DFT results

[r²SCAN] BeP2 (space group C2/c): volume = 15.8 Å³ per atom
[r²SCAN] ScHf5N5 (space group C2/m): volume = 12.5 Å³ per atom
[r²SCAN+rVV10] monoclinic calcium cadmium selenide Ca2CdSe3 (space group Cc, No. 9): volume = 32.6 Å³ per atom
[r²SCAN] trigonal LaCrTeO6 (space group P-31c, No. 163): volume = 13.4 Å³ per atom
[r²SCAN+rVV10] tetragonal tantalum nitride Ta4N5 (space group I4/m, No. 87): volume = 11.1 Å³ per atom
[HSE06] NaLuCl4 (space group Pbcn): volume = 28.1 Å³ per atom
[r²SCAN] K3GaS3 (space group P21/c): volume = 28.8 Å³ per atom
[r²SCAN] tetragonal calcium palladium silicide CaPd5Si (space group P4/mmm, No. 123): volume = 16.3 Å³ per atom
[rev-vdW-DF2] rhombohedral Th2GeBr2 (space group R-3m, No. 166): volume = 30.9 Å³ per atom
[r²SCAN+rVV10] tetragonal ordered CaTe0.75Se0.25 (space group P-4m2, No. 115): volume = 36.3 Å³ per atom
[r²SCAN+rVV10] monoclinic calcium diantimonide (space group C2/m, No. 12): volume = 30.7 Å³ per atom
[r²SCANh] ilmenite-type CuVO3 (space group R-3): volume = 9.9 Å³ per atom
[r²SCAN+rVV10] cadmoindite (cadmium indium sulfide): volume = 22.9 Å³ per atom; vs lab value: volume = 22.48 Å³/atom (diffraction)
[r²SCAN0] monoclinic lutetium molybdenum oxide LuMoO4 (space group P2/c, No. 13): volume = 11.5 Å³ per atom
[r²SCAN+U] triclinic SrZnMn(PO4)2 (space group P-1, No. 2): volume = 12.2 Å³ per atom
[r²SCAN] monoclinic cobalt manganese sulfide Co4MnS8 (space group C2/m, No. 12): volume = 15.6 Å³ per atom
[B3LYP] tetragonal ordered InAs0.5P0.5 (space group P-4m2, No. 115): volume = 28.3 Å³ per atom
[r²SCAN+rVV10] Bi3InTe6 (space group R3m): volume = 34.0 Å³ per atom
[r²SCAN] rhombohedral lanthanum uranium oxide La6UO12 (space group R-3, No. 148): volume = 16.7 Å³ per atom; vs lab value: volume = 16.62 Å³/atom (diffraction)
[HSE06+D3] Na3WN3 (space group Cc): volume = 14.4 Å³ per atom; vs lab value: volume = 15.37 Å³/atom (293 K, diffraction)
[r²SCAN+rVV10] tetragonal silver selenide Ag8Se (space group I4/mmm, No. 139): volume = 17.5 Å³ per atom
[r²SCAN] Er4UC4 (space group I4/m): volume = 17.2 Å³ per atom
[r²SCAN] cubic Rh-Mn-Pb compound Rh2MnPb (space group Fm-3m, No. 225): volume = 16.1 Å³ per atom; vs lab value: volume = 15.41 Å³/atom (diffraction)
[r²SCAN] Y2Ga3 (space group Cmcm): volume = 22.1 Å³ per atom